Computed values

| Compound | Symmetry | System | Method | Remark | Result | experiment |
|---|---|---|---|---|---|---|
| stannite-type copper iron tin selenide | - | -1.5% uniaxial strain along [110] | MACE-MPA-0 (machine-learned potential) | - | volume 23.5 Å³/atom | - |
| BiSbSeTe$_2$ | - | two-dimensional structure, +4% biaxial strain in its plane | WC | - | theoretical band gap 0.34 eV | - |
| Sn$_3$GeO$_4$ | Cm, No. 8 | - | rev-vdW-DF2 | doubtful: the cell's symmetry or starting geometry may have kept it from a lower structure | mean electron mass 0.34 m_e | - |
| InSr$_2$SbN$_4$ | C2/m, No. 12 | - | PET-MAD-S 1.6+D3(BJ) (machine-learned potential) | without LO-TO splitting | top optical phonon 574 cm-1 | - |
| niobium(III) nitride (NbN) | I4$_1$md, No. 109 | - | PBE | - | elastic constant C33 610.4 GPa; elastic constant C44 211.0 GPa; Poisson's ratio (Hill average) 0.203; longitudinal speed of sound in a polycrystal 8.772 km/s; transverse speed of sound in a polycrystal 5.357 km/s; elastic Debye temperature 793.3 K | NbN (hexagonal epsilon-NbN, P63/mmc): Poisson's ratio 0.272 (ceramic, 300 K, ultrasonic interferometry), longitudinal speed of sound 8.77 km/s (ceramic, 300 K, ultrasonic interferometry), transverse speed of sound 4.91 km/s (ceramic, 300 K, ultrasonic interferometry), Debye temperature 738 K (ceramic, 300 K, from elastic constants, ultrasonic interferometry) |
| Y$_3$Na$_3$Se$_5$S | Cm, No. 8 | at 1 GPa | r²SCAN | - | theoretical smallest direct gap 2.744 eV | - |
| Bi$_4$S$_3$Te$_3$ | Immm, No. 71 | - | PBE | - | density of states within about 0.2 eV of the Fermi level 0.629 states/eV per atom | - |
| Al8Te4Se3S | P3m1 | - | r2SCAN+D3(BJ) | - | volume 27.5 Å³/atom | - |
| Li5Cl4Br | R-3m | - | PBEsol | - | energy of formation -1.85 eV/atom | - |
| AlGa$_3$O$_6$ | R3, No. 146 | +0.8% biaxial strain in the (0001) plane | GFN1-xTB (tight binding) | - | volume 10.4 Å³/atom | - |
| TaNbSe5 | I4mm | at 6 GPa | MACE-MPA-0 (machine-learned potential) | - | volume 26.4 Å³/atom | - |
| Ba3Zr2S4Te3 | I4mm | - | MACE-MPA-0 (machine-learned potential) | - | energy of formation -1.53 eV/atom | - |
| Mn$_4$SiGe$_3$ | R3, No. 146 | -3% biaxial strain in the (11-20) plane | PBE | - | lattice constant c 7.847 Å | - |
| Al$_4$InBN$_6$ | Cm, No. 8 | at 3 GPa | PBE | - | mean electron mass 0.33 m_e | - |
| Sn2SSe | R-3m | - | LDA | - | bulk modulus 61 GPa | - |
| In$_5$N$_2$As$_3$ | C2, No. 5 | -1.5% biaxial strain in the (001) plane | PBEsol | - | energy relative to the unstrained cell 3.707 meV/atom; mean in-plane stress, positive in tension -1.794 GPa | - |
| PbSi$_5$ | P3m1, No. 156 | - | PBEsol | - | density 4.235 g/cm³; mean distance to the nearest neighbour 2.394 Å; lattice constant a 3.989 Å; lattice constant c 9.891 Å; mean distance from the Pb site to its 4 nearest neighbours 2.585 Å | - |
| Ga$_5$InP$_5$As | P3m1, No. 156 | -1% uniaxial strain along [0001] | PBE | - | lattice constant a 3.981 Å; lattice constant c 19.31 Å; density 4.342 g/cm³; mean distance to the nearest neighbour 2.395 Å; shortest distance from Ga to its first shell of neighbours 2.357 Å; longest distance from Ga to its first shell of neighbours 2.465 Å | - |
| magnesium germanium nitride (MgGeN$_2$) | R3m, No. 160 | at 15 GPa | PBEsol | - | volume 11.0 Å³/atom | - |
| Ni2AlO4 | Fd-3m | - | PBE | - | energy of formation -1.47 eV/atom | - |
| HgCd$_3$S$_2$Se$_2$ | Cm, No. 8 | - | HSE06@PBE | - | theoretical smallest direct gap 1.157 eV | - |
| AlPb2PS6 | Fm-3m | - | PET-MAD-S 1.6 (machine-learned potential) | - | energy of formation -0.28 eV/atom | - |
| PbCdCs$_2$Cl$_6$ | Fm$\bar{3}$m, No. 225 | - | PBEsol | - | elastic constant C44 7.32 GPa; Poisson's ratio (Hill average) 0.331; longitudinal speed of sound in a polycrystal 3.291 km/s; transverse speed of sound in a polycrystal 1.653 km/s; elastic Debye temperature 174.5 K | - |
| cubic diamond (carbon) | - | - | PBEsol | - | shear modulus (Hill average) 526.0 GPa; Young's modulus (Hill average) 1136 GPa; elastic constant C11 1069 GPa; elastic constant C12 141.5 GPa; elastic constant C44 572.2 GPa | shear modulus 535.7 GPa (diamond), Young's modulus 1200 GPa (diamond, 298 K), C11 1076 GPa (diamond, single crystal, 293 K, ultrasonic), C12 124 GPa (single crystal, 300 K), C44 577 GPa (cubic, single crystal) |
| Ni$_2$PdIrSi$_2$Ge$_2$ | Pm, No. 6 | +1.5% biaxial strain in the (001) plane, other dimensions held | LDA | - | density of states within about 0.2 eV of the Fermi level 0.315 states/eV per atom | - |
| Pb3ZrNb2O9 | Cmmm | +1.6% biaxial strain in the (001) plane | PBEsol | - | density of states within about 0.4 eV of the Fermi level 0.324 states/eV per atom; energy relative to the unstrained cell 7.916 meV/atom; mean in-plane stress, positive in tension 5.567 GPa | - |
| AlTi$_3$HfN$_3$ | P$\bar{3}$m1, No. 164 | - | PET-OMat-S (machine-learned potential) | without LO-TO splitting | top optical phonon 561 cm-1 | - |
| AlZr | P4/mmm, No. 123 | +1.6% uniaxial strain along [001], other dimensions held | r²SCAN | - | mean distance to the nearest neighbour 3.015 Å; shortest distance from Zr to its first shell of neighbours 3.015 Å; longest distance from Zr to its first shell of neighbours 3.038 Å | - |
| ZrAl$_2$MgO$_6$ | I$\bar{4}$2m, No. 121 | at 5 GPa | HSE06@PBE | - | theoretical smallest direct gap 4.723 eV | - |
| AlGaP$_2$ | Cm, No. 8 | - | PBEsol | - | mean distance from the Ga site to its 4 nearest neighbours 2.360 Å | - |
| Ga$_5$InAs$_6$ | P3m1, No. 156 | -2% uniaxial strain along [0001] | MACE-MPA-0+D3(BJ) (machine-learned potential) | without LO-TO splitting | top optical phonon 265 cm-1 | - |
| CdPb$_4$Se$_5$ | I4/mmm, No. 139 | - | PBEsol | - | energy of formation -0.51 eV/atom | - |